1. MgTe (F-43m), -1.2% uniaxial strain along [001]: HSE06 calculated band gap 3.23 eV [expt.: unstrained MgTe (F-43m): band gap 3.6 eV]
2. V₆PtCd (Pm3̄): LDA average DOS within approximately ±0.2 eV of the Fermi level 1.370 states/eV per atom